Simulation summary

| crystal | symmetry | system | method | remark | result | observed |
|---|---|---|---|---|---|---|
| orthorhombic YCuSnS₃ | Ama2, orthorhombic | - | DFT (r2SCAN) | - | Debye temperature from elastic wave velocities 263.8 K | - |
| hexagonal Sc₃Rh₃Ge₂Si | P6̄2m, hexagonal | - | DFT-PBEsol | - | elastic modulus C33 223.7 GPa; elastic modulus C44 96.92 GPa; ν_H 0.275; longitudinal sound velocity v_l (polycrystalline) 6.141 km s⁻¹; polycrystalline shear wave velocity 3.421 km s⁻¹; Debye temperature from elastic wave velocities 452.6 K | - |
| alpha-AgAlO₂ | - | - | DSH | - | calculated bandgap 3.28 eV | band gap = 3.2 eV (3-layer polytype, powder, diffuse reflectance) |
| orthorhombic ordered Ga₀.₈Al₀.₂P₀.₈Sb₀.₂ | Imm2, orthorhombic | - | GFN1-xTB (tight binding) | - | Debye temperature from elastic wave velocities 344.8 K | - |
| tetragonal PTe | I4/mmm, tetragonal | - | DFT-PBEsol | - | mean density of states in a window of roughly ±0.2 eV centred on E_F 0.374 states/eV per atom; ⟨v_F⟩ 10.66 10⁵ m/s | - |
| rhombohedral Pb₃SnSTe₃ | R3m, rhombohedral | - | PET-MAD-S 1.6 (machine-learned potential) | - | lowest optical-branch frequency at the BZ center (negative for an imaginary mode) 25.37 cm^-1 | - |
| tetragonal CaAl₂S₄ | I422, tetragonal | - | DFT-PBEsol | - | volume 21.2 Å³/atom | - |
| cubic TiCo₄Ga | F4̄3m, cubic | - | DFT-PBEsol | without LO-TO splitting | ω_max(Γ) 417 cm^-1 | - |
| trigonal B₃As₂Sb | P3m1, trigonal | - | DFT (r2SCAN) | - | elastic modulus C33 312.9 GPa; elastic modulus C44 105.1 GPa; ν_H 0.150; Vickers hardness (empirical model) 17.31 GPa; longitudinal sound velocity v_l (polycrystalline) 7.089 km s⁻¹; polycrystalline shear wave velocity 4.551 km s⁻¹ | - |
| PbGe6Si | P3m1 | - | DFT-PBEsol | - | formation energy 0.14 eV atom⁻¹ | - |
| trigonal Sc₃MnPb₂ | P3̄m1, trigonal | - | MACE-MPA-0 (machine-learned potential) | - | volume 22.4 Å³/atom | - |
| TiAl3-type VPd₃ | - | shear strain of +4.5% between the [100] and [001] directions | DFT (LDA) | - | net magnetic moment μ 0.00 μB/atom | - |